Cd₂LaZn₃ (No. 191) by AM05 => calculated energy gap 0.00 eV
YAlO3 (Pnma) by r²SCAN+D3(BJ) => average volume per atom 10.1 Å^3/atom; vs expt.: YAlO3 (P63/mmc): volume = 12.34 Å³/atom (diffraction)
BaPdHgGa (No. 160) by hybrid DFT (HSE06) => calculated energy gap 0.00 eV
SrPbHg2O2S2 (P3m1) by rVV10 (remark: without LO-TO splitting) => highest-frequency Γ mode without LO–TO splitting 456 1/cm
V₂CP₂ (No. 12) by rVV10 => density of states within about 0.4 eV of the Fermi energy 0.466 states/eV per atom, highest zone-center phonon frequency of the computed cell 635.7 1/cm
KPtO₆I (No. 149), (112̄0) plane strained biaxially by +1.5% by DFT (LDA) => average volume per atom 15.3 Å^3/atom
La₂RuPd (No. 38) by PET-OMat-S (machine-learned potential) => bulk modulus B 62 GPa
Al₃As₂Sb (No. 156) by SCAN => harmonic average of the effective mass of holes over crystal directions 0.247 m_e
InAl₃P₃As (No. 6) by DFT (r2SCAN) => formation energy from the elements -0.62 eV atom⁻¹
VCl₂ (No. 12) by HSE06+D3(BJ) => net magnetic moment μ 0.00 μ_B/atom
MgScGa (No. 194) by PET-OMat-S (machine-learned potential) => average volume per atom 19.6 Å^3/atom
GaAl3As2Sb2 (P3m1) by r²SCAN+rVV10+SOC => formation energy from the elements -0.33 eV atom⁻¹
YGaF₆ (No. 225) by DFT (PBEsol) => average volume per atom 16.6 Å^3/atom
InAl3As4 (P3m1) by PBEsol+SOC => minimum optical phonon frequency ω_min at the Γ point (imaginary modes negative) 42.06 1/cm
L21 GdPd₂In by hybrid DFT (HSE06) => density of states within about 0.2 eV of the Fermi energy 0.469 states/eV per atom, spin polarisation near the Fermi level -6.89 %, max. atomic spin moment ms 7.117 μB
Cs2PbBr2At2 (I4/mmm), at 1.5 GPa by HISS => calculated Eg (direct) 2.621 eV